crystal & symmetry & case & theory & result & experimental value \\
\hline
WC-type ZrTe (11$\bar{2}$2) surface & - & - & r2SCAN+rVV10 & surface energy σ 1.4 J/m² & - \\
Na$_{2}$MoO$_{4}$ (sodium molybdenum oxide) & Pnma, no. 62 & - & DFT (PBEsol) & net spin moment 0.0 μB/atom & - \\
Be$_{2}$Al$_{3}$As$_{3}$I$_{4}$ & C2, no. 5 & - & HSE06+D3 & volume per atom 26 Å³/atom & - \\
BaNiN (barium nickel nitride) & Pnma, no. 62 & - & r2SCAN meta-GGA & density ρ 5.72 g/cm³; decomposition energy (negative if stable) -20 meV per atom; cohesive energy 4.39 eV atom⁻¹; electronic density of states at the Fermi level N(E$_{F}$) 0.10 per eV per atom & - \\
BaAlSi & P-6m2 & - & r2SCAN+rVV10 & volume per atom 28 Å³/atom & - \\
brannerite-type ZnV$_{2}$O$_{6}$ & - & - & r2SCAN meta-GGA & density ρ 4.36 g/cm³; decomposition energy (negative if stable) 4 meV per atom; cohesive energy 5.43 eV atom⁻¹ & ZnV2O6 (C2): density = 4350 kg/m³ \\
1.15-µm-thick Al$_{2}$Ga$_{2}$As$_{3}$P layer doped at 1 × 10¹⁵ cm⁻³ & - & - & VASP (PBE) & breakdown voltage 44.0 V; log₁₀ of the tunnelling current density J$_{t}$ at the breakdown voltage -15.4 A/cm²; electron ionization threshold E$_{th}$ 2.55 eV; field strength for a hole impact ionisation rate of 10⁴ per cm 0.417 MV/cm & - \\
(111) surface of gold strained by −2% & - & - & RPBE & min. ΔE$_{ex}$ with the 2nd layer 0.00 eV; ΔE(OH) − ΔE$_{scaling}$(OH) 0.08 eV; dissolution potential 1.48 V & - \\
Ta2HgC & P63/mmc & - & HSE06 hybrid DFT & calculated band gap 0.0 eV & - \\
intermetallic BaAl$_{4}$ & I4/mmm, no. 139 & - & DFT (PBE) & net spin moment 0.0 μB/atom & - \\
Ca(PF$_{6}$)$_{2}$ & R$\bar{3}$, no. 148 & - & r2SCAN meta-GGA & E$_{f}$ -3.1 eV atom⁻¹ & - \\
Na2ZnCl4 & Pnma & - & r2SCAN meta-GGA & density ρ 2.40 g/cm³; decomposition energy (negative if stable) -20 meV per atom; cohesive energy 3.07 eV atom⁻¹ & - \\
Mg$_{3}$BN$_{3}$ & P6$_{3}$/mmc, no. 194 & - & G0W0@r2SCAN, before the exciton & calculated G0W0 band gap without excitonic effects 3.29 eV & - \\
HO–Si(O)(O)–NH–Si–H dimer & - & - & DFT (PBE) & destabilization energy from strain and crowding 0.17 eV per dimer & - \\
intermetallic BaLa$_{4}$Y$_{5}$ & P$\bar{6}$m2, no. 187 & - & DFT (PBE) & density ρ 5.24 g/cm³; cohesive energy 3.94 eV atom⁻¹; electronic density of states at the Fermi level N(E$_{F}$) 1.48 per eV per atom & - \\
TaP$_{2}$ (tantalum phosphide) & C2/m, no. 12 & - & r2SCAN meta-GGA & volume per atom 16 Å³/atom & - \\
OsBe & Pm-3m & - & r2SCAN meta-GGA & net spin moment 0.0 μB/atom & - \\
LiScSb & F-43m & - & r2SCAN meta-GGA & calculated band gap 0.0 eV & - \\
intermetallic Rh$_{3}$Ir & Pnnm, no. 58 & - & DFT (PBE) & E$_{f}$ 0.0 eV atom⁻¹ & - \\
chalcopyrite MgSiP$_{2}$ & - & - & HSE06 hybrid DFT & calculated min. direct gap 2.00 eV & band gap = 2.34 eV (chalcopyrite, UV-vis-NIR transmittance) \\
praseodymium cobalt boride PrCo2B2 & #139 & - & r2SCAN meta-GGA & density ρ 7.25 g/cm³; decomposition energy (negative if stable) -63 meV per atom; electronic density of states at the Fermi level N(E$_{F}$) 0.37 per eV per atom & - \\
β-LaHO & - & - & HSE06 hybrid DFT & calculated band gap 4.7 eV & - \\
ordered Na$_{0.5}$Li$_{0.5}$TaO$_{3}$ & R3, no. 146 & - & r2SCAN meta-GGA & volume per atom 11 Å³/atom & - \\
Li$_{4}$TiS$_{4}$ (lithium titanium sulfide) & I$\bar{4}$, no. 82 & non-spin-polarized & r2SCAN+rVV10 & volume per atom 19 Å³/atom & - \\
Tl$_{5}$Se$_{2}$Br (001) surface & I4/mcm, no. 140 & - & HSE06, with the vacuum from r2SCAN+rVV10 & HSE06 ionization potential 3.98 eV; electron affinity χ of the lowest-energy surface calculated with HSE06 3.63 eV & - \\
K$_{4}$Ti$_{2}$(PO$_{4}$)F$_{9}$ & P2$_{1}$/c, no. 14 & - & r2SCAN meta-GGA & density ρ 2.80 g/cm³; decomposition energy (negative if stable) -15 meV per atom; cohesive energy 5.05 eV atom⁻¹ & - \\
C-polar (111) surface of zinc-blende SiC at −2.3% applied strain with CN at two-thirds of the sites and arsenic at the rest & - & - & our DFT code (r2SCAN) & ionisation energy 9.94 eV; EA 8.40 eV & - \\
intermetallic CsPt$_{2}$ (100) surface & Fd$\bar{3}$m, no. 227 & - & DFT (PBE) & work function Φ 2.8 eV & - \\
MoS2: monolayer MoS2 with 1 Mo and 2 S removed, structure d8936a & - & - & our DFT code (PBEsol) & E − E$_{start}$ 0.99 eV & - \\
Si: the Si(001) surface with 3 Si added, structure c03ad1 & - & - & our DFT code (PBEsol) & E − E$_{start}$ 0.37 eV & - \\
ThRu$_{2}$Ge$_{2}$ (thorium ruthenium germanide) & I4/mmm, no. 139 & (001) facet, terminated at a different atomic plane & r2SCAN meta-GGA & surface energy σ 1.4 J/m² & - \\
intermetallic BaPt & Cmcm, no. 63 & - & r2SCAN meta-GGA & density ρ 9.33 g/cm³; decomposition energy (negative if stable) 50 meV per atom; cohesive energy 4.69 eV atom⁻¹; electronic density of states at the Fermi level N(E$_{F}$) 0.08 per eV per atom & - \\